DFT results

Formula  Symmetry  Method  Remark  Energy of formation [eV/atom]  measured
Zn$_4$Be$_3$S$_6$Se  R3m  DFT-PBEsol  -  -0.86  -
Mo$_2$CrNiN  P4/mmm  DFT (LDA)  doubtful: it includes the strain energy of another functional's geometry  -0.30  -
TaRhNiZn  I$\bar{4}$m2  OFR2  doubtful: it includes the strain energy of another functional's geometry  -0.41  -
Ni$_3$FeS$_4$  I$\bar{4}$2m  TM  doubtful: it includes the strain energy of another functional's geometry  -0.26  -
NbZrInAl  P4mm  RPA@r2SCAN  -  -0.30  -
MgAlBr$_6$  Fm$\bar{3}$m  DFT-HSE06  doubtful: it includes the strain energy of another functional's geometry  -0.94  -
RbKHgSb  P$\bar{6}$m2  DFT-r2SCAN  -  -0.36  -
V$_2$PdAuS$_4$  P312  DFT-r2SCAN  -  -0.83  -
tantalum(IV) carbide  P6$_3$/mmc  DFT-PBEsol  -  -0.45  TaC (Fm-3m): formation enthalpy = -142 kJ/mol, or -0.736 eV/atom (298 K)
Sc$_5$Co$_4$Pb  P4/mmm  DFT-PBEsol  -  -0.37  -
La2Cu4P3  I-4m2  DFT-PBEsol  -  -0.72  -
Heusler ZrRh2Sn  Fm-3m  DFT-PBEsol  -  -0.78  -
HfWTi$_2$Si$_4$  Pmm2  DFT-HSE06  -  -0.35  -
Cr$_3$PtN  P$\bar{4}$m2  SevenNet-l3i5 (machine-learned potential)  doubtful  -0.40  -
In2Ga2Al3P7  R3m  WC  -  -0.40  -
Co$_3$Pt$_5$  Pmm2  optB88-vdW  doubtful: it includes the strain energy of another functional's geometry  0.02  -
RuNi$_3$Al$_4$  P4/mmm  DFT-PBEsol  -  -0.69  -
Ba2BiH  P4/nmm  vdW-DF3-opt2  -  -0.93  -
Pd$_2$Ge$_3$  P6$_3$/mmc  rMS-RPBEl  -  -0.35  -
RhAgCu6  Pmm2  DFT-PBEsol  -  0.09  -
LaZrAs$_2$  R$\bar{3}$m  SCAN  doubtful: it includes the strain energy of another functional's geometry  -1.50  -
Co$_3$Rh$_5$  P4/mmm  PET-OMat-S (machine-learned potential)  -  0.05  -
Ca2IrGaO6  C2/m  GAM  doubtful: it includes the strain energy of another functional's geometry  -1.60  -
Hf$_2$TiSe$_3$Te$_3$  Cm  DFT (LDA)  doubtful: it includes the strain energy of another functional's geometry  -1.00  -
NbAu$_3$  Pmmn  r2SCAN+SOC  -  -0.12  -
Sb$_2$GaPAs$_2$  Imm2  MACE-MPA-0 (machine-learned potential)  doubtful: it relaxed to a cell whose proportions differ from the given one's by over 8%  -0.04  -
platinum ditelluride  P6$_3$/mmc  MACE-MPA-0 (machine-learned potential)  doubtful: it includes the strain energy of another functional's geometry  -0.14  PtTe2 (P-3m1): formation enthalpy = -81 kJ/mol (powder, 298.15 K, calorimetry)
Cu$_2$HgSiSTe$_3$  Cm  DFT-HSE06  -  -0.29  -
V$_6$AlSn  Pm$\bar{3}$  RPA@PBEsol  doubtful: it includes the strain energy of another functional's geometry  -0.14  -
Y$_3$PbB  Pm$\bar{3}$m  DFT-r2SCAN  -  -0.59  -
Mg5Co6Al  Immm  DFT-PBEsol  -  0.13  -
ScAgSe$_2$  P2$_1$2$_1$2$_1$  DFT-r2SCAN  -  -1.27  -